Simulation summary

| compound | symmetry | case | theory | remark | result | experiment |
|---|---|---|---|---|---|---|
| La$_{3}$InB | #221 | (1 1 0) surface | r²SCAN+rVV10 | - | electron work function 2.4 eV | - |
| CsTlF2 | P4/nmm | - | r²SCAN+rVV10 | - | volume per atom 22 Å³/atom | - |
| LiCaPtSb | #216 | - | r²SCAN | - | net magnetic moment μ 0.0 μB per atom | - |
| Nb3Sb | Pm-3n | - | r²SCAN | - | volume per atom 18 Å³/atom | volume 18.19 Å³/atom (diffraction) |
| YWO$_{4}$Cl | #12 | - | r²SCAN | - | ΔE$_{f}$ -2.8 eV/atom | - |
| chalcostibite copper antimony disulphide | - | (0 0 1) surface | GGA-PBE | - | γ$_{surf}$ 0.1 J/m^2 | - |
| SnSb2Te4 | R-3m | - | vdW-DF3-opt2 | - | ρ 6.41 g/cm³; energy relative to competing phases -1 meV/atom; DOS(E$_{F}$) 0.00 per eV per atom | density 6.493 g/cm³ (trigonal, calculated from lattice parameters) |
| SrLaAl$_{4}$ | #44 | - | r²SCAN | - | ρ 3.77 g/cm³; energy relative to competing phases 48 meV/atom; cohesive energy per atom 3.72 eV/atom; DOS(E$_{F}$) 0.36 per eV per atom | - |
| YNiIn$_{2}$ | #63 | H in an interstitial position | r²SCAN | - | H–host binding energy for a single guest atom 0.21 eV; lattice volume expansion due to a single hydrogen interstitial 1.9 Å³; Δμ$_{tot}$ of the cell upon incorporation of a single H atom 0.00 μ_B | - |
| Ce4H(NH2)3N4 | P1 | - | GGA-PBEsol | - | net magnetic moment μ 0.0 μB per atom | - |
| BaCaSiS$_{4}$ | #62 | - | r²SCAN | - | ΔE$_{f}$ -1.8 eV/atom | - |
| SnSe doped to 10^19.05 cm⁻³ with potassium and grown at 350 °C with the anion chemical potential a fraction 1 of the way from the anion-poor to the anion-rich limit | - | - | VASP (PBEsol with hybrid band edges) | in holes, at the solubility limit | log₁₀ of the upper limit on doping in cm⁻³ 18.72 | - |